Computed values

DFT-PBEsol predicts that Cu2AuSn4 (R-3m) (at 2.5 GPa) has a volume of 20 Å³/atom.

DFT-PBEsol gives ordered Zr0.5Ti1.5Pd2InSb (C2) a volume of 20 Å³/atom.

DFT-PBEsol gives NbW3Mo (Fmm2) (under an applied pressure of 6 GPa) a volume of 16 Å³/atom.

DFT-r2SCAN predicts that Pb2CoNbO6 (Fm-3m) (remark: doubtful: the cells may be in different spin or electronic states, so their differences needn't come from the stated change) has a volume of 12 Å³/atom.

WC gives Fe7TlN2 (P4/mmm) a volume of 11 Å³/atom.

mBEEF gives BeHgSi2N4 (C222) a volume of 15 Å³/atom.

DFT-HSE06 predicts that Cs6O2ClBr (Cmmm) has a volume of 38 Å³/atom.

DFT-PBEsol gives Au3BiO6 (Cmmm) a volume of 14 Å³/atom.

DFT-r2SCAN gives TaPt2Ni (I4/mmm) (uniaxially strained by +3% along [001]) a volume of 15 Å³/atom.

DFT-r2SCAN predicts that KNbO3 (Pm-3m) has a volume of 13 Å³/atom. Experiment gives KNbO3 (P4mm) a volume of 12.98 Å³/atom (diffraction).

PET-OMAD-S (machine-learned potential) gives Pb2S3 (C2/c) a volume of 25 Å³/atom.

DFT-r2SCAN gives UAuCu4 (F-43m) (+0.8% uniaxial strain along [001]) (remark: not the ground state; doubtful) a volume of 15 Å³/atom.

DFT-PBEsol gives NbNi3 (R-3m) a volume of 12 Å³/atom. When NbNi3 (Pmmn) is measured, the volume is 12.32 Å³/atom (diffraction).

DFT-PBEsol predicts that rhombohedral Ni3C has a volume of 9 Å³/atom.

MACE-MPA-0 (machine-learned potential) predicts that Ag2SbInSe4 (Ama2) has a volume of 30 Å³/atom.

DFT (LDA) gives GaAl3SbAs3 (P3m1) a volume of 24 Å³/atom.

MACE-MPA-0 (machine-learned potential) gives Cd4SnO5 (I4) a volume of 14 Å³/atom.

rSCAN gives B5AlN4P2 (R3) a volume of 9 Å³/atom.

DFT-PBEsol gives Sr4Sc2C (I41/amd) a volume of 34 Å³/atom.

EAM (force field) gives Pt2PdNi3 (P2/m) a volume of 13 Å³/atom.

PET-OMat-S (machine-learned potential) predicts that Si3Cr2C2N3 (R3m) (under an applied pressure of 16 GPa) has a volume of 8 Å³/atom.

r²SCAN50 predicts that TlCu3Se2 (C2/m) ((001)-plane biaxial strain: +1.5%) has a volume of 21 Å³/atom.

PET-OMat-S (machine-learned potential) predicts that GdCdAsO (P4/nmm) has a volume of 20 Å³/atom.

DFT-HSE06 gives K2Te5 (C2/m) a volume of 38 Å³/atom.